DFT results

According to DFT-PBEsol, TiBaF6 in Fm-3m has a static dielectric constant of 6.7.
According to MACE-MPA-0 (machine-learned potential), NiTaSi in P-6m2 has a volume of 13.5 Å³ per atom.
At the hybrid DFT (HSE06) level, WCrF6 in R-3 (remark: doubtful: it includes the strain energy of another functional's geometry) shows a formation energy of -2.59 eV per atom.
According to r2SCAN+rVV10, AtCl3 in Cmc21 (+1.8% shear strain between [100] and [001]) has an energy relative to the unstrained cell of 0.153 meV/atom and a shear stress of 0.088 GPa.
According to PBEsol+SOC, Ti2NiAg in P4/mmm (on the lattice of Sc2NiAg) has a density of states within about 0.2 eV of the Fermi level of 1.633 states/eV per atom, a largest spin moment on one atom of 0.545 μB and a largest orbital moment on one atom, in size of 0.007 μB.
According to SevenNet-0 (machine-learned potential), RbAgPbF6 in P312 has a bulk modulus of 16 GPa.
At the BEEF-vdW level, La2PdIrMg4 in Amm2 (on the lattice of La2PdIrIn4) shows a density of states within about 0.2 eV of the Fermi level of 0.700 states/eV per atom.
According to SevenNet-l3i5 (machine-learned potential), Rh2In2Sn in P-3m1 (-1.5% biaxial strain in the (0001) plane) has a lowest optical phonon at the zone centre (negative if imaginary) of 91.19 cm⁻¹.
According to DFT (LDA), Ga2Mg4BaSi in P4/mmm has a volume of 22.6 Å³ per atom.
Experimentally, ZrBaO3 (cubic perovskite, Pm-3m) has a highest zone-centre phonon of 516 cm⁻¹ (single crystal, infrared reflectivity with Kramers-Kronig analysis). At the PET-OMAD-S (machine-learned potential) level, ZrBaO3 in R-3c (remark: without LO-TO splitting) shows a highest zone-center phonon frequency of 774 cm⁻¹.
Measurements on unstrained HgTe (zincblende, F-43m) find a band gap of 0.0 eV (298 K, zero-gap, direct). At the hybrid DFT (HSE06) level, HgTe in P3221 (+1.2% shear strain between [11-20] and [0001]) shows a calculated smallest direct gap of 1.455 eV, an energy relative to the unstrained cell of 0.281 meV/atom and a shear stress of 0.163 GPa.
At the DFT (r2SCAN) level, epsilon-TaN in P-62m (at 6 GPa) shows a density of states within about 0.2 eV of the Fermi level of 0.083 states/eV per atom.